| Formula | Symmetry | Case | Method | Remark | Volume [Å³/atom] | lab value |
|---|---|---|---|---|---|---|
| CdI2-type HfSe$_2$ | - | (0001) biaxial strain, ε = -1.5% | rev-vdW-DF2 | - | 25 | - |
| SnGeSSe | Pmn21 | - | LDA | - | 22 | - |
| HfTaSi | No. 38 | +3% uniaxial deformation along [010] | CHGNet 0.3.0 (machine-learned potential) | - | 18 | - |
| KNbWO6 | Imma | - | r²SCAN | - | 15 | - |
| layered perovskite Sr2RuO4 | I4/mmm | -3% biaxial strain in the (001) plane | CHGNet 0.3.0 (machine-learned potential) | - | 14 | unstrained Sr2RuO4 (I4/mmm): volume = 13.60 Å³/atom (diffraction) |
| SrSc$_2$B$_2$O$_7$ | No. 155 | - | MACE-MPA-0+D3(BJ) (machine-learned potential) | - | 17 | - |
| Sr$_2$HfSnO$_6$ | No. 123 | - | PET-MAD-S 1.6 (machine-learned potential) | - | 14 | - |
| RuCoB$_2$ | No. 11 | - | MACE-MPA-0 (machine-learned potential) | - | 9 | - |
| BaSe | No. 194 | P = 0.5 GPa, initial space group P63/mmc | r2SCAN+D3(BJ) | - | 36 | BaSe (Fm-3m) at ambient pressure: volume = 35.94 Å³/atom (diffraction) |
| Pt$_3$NiCu$_8$ | No. 47 | +1.5% uniaxial deformation along [100] | PBEsol | - | 12 | - |
| TiTaNbC3 | P3m1 | - | PET-OMat-S (machine-learned potential) | - | 11 | - |
| Ni7Pd | Fm-3m | - | PBEsol | - | 11 | - |
| TaMoPt$_4$Si$_6$ | No. 6 | +0.8% uniaxial deformation along [001] | PBE | - | 15 | - |
| rocksalt LiBr | - | - | PBE+D3(BJ) | - | 20 | volume = 20.81 Å³/atom (diffraction) |
| CuGaBr4 | C2/m | - | LDA | - | 23 | - |
| Ga6AlN7 | C2/m | +1% biaxial strain in the (100) plane | SevenNet-l3i5 (machine-learned potential) | - | 10 | - |
| CdAl | No. 166 | - | PBE | - | 20 | - |
| CuNi$_3$Sn$_2$Bi | No. 8 | -1% uniaxial deformation along [001] | PET-OMat-S (machine-learned potential) | - | 17 | - |
| ordered AlP$_{0.5}$As$_{0.25}$Sb$_{0.25}$ | No. 25 | under 3 GPa | PBE+D3 | - | 22 | - |
| PdSi | No. 221 | - | PBE | - | 14 | PdSi (Pnma): volume = 14.51 Å³/atom (diffraction) |
| HfAsI | No. 156 | (0001) biaxial strain, ε = +1% | PBE+D3(BJ) | - | 28 | - |
| NbZrV$_2$Si$_4$ | No. 25 | under 12 GPa | r²SCAN | - | 14 | - |
| 3C-SiC | No. 216 | - | AM05 | - | 10 | volume = 10.35 Å³/atom (diffraction) |
| ZrSe$_2$ | No. 137 | - | AM05 | - | 23 | - |
| ordered Sc$_{0.75}$Al$_{0.25}$N | No. 6 | - | PET-OMAD-S (machine-learned potential) | - | 12 | - |
| LaScAl$_2$O$_6$ | No. 44 | - | PBE | - | 11 | - |
| PtNbS$_2$Se$_2$ | No. 156 | - | GFN1-xTB (tight binding) | doubtful: it relaxed to a cell whose proportions differ from the given one's by over 8% | 16 | - |
| Ga3YN4 | Amm2 | - | MACE-MPA-0 (machine-learned potential) | - | 13 | - |
| HfSiO$_4$ | No. 164 | under 0.5 GPa | CHGNet 0.3.0 (machine-learned potential) | - | 22 | HfSiO4 (I41/amd) at ambient pressure: volume = 10.73 Å³/atom (diffraction) |
| ordered NiGe$_{0.5}$Si$_{0.5}$ | No. 4 | (001) biaxial strain, ε = -2% | PBEsol | - | 12 | - |
| AlTaO$_4$ | No. 109 | (001) biaxial strain, ε = +3% | PBE | - | 11 | unstrained AlTaO4 (C2/m): volume = 11.73 Å³/atom (diffraction) |
| CoRhNi$_2$Cu$_2$ | No. 25 | - | PBEsol | - | 11 | - |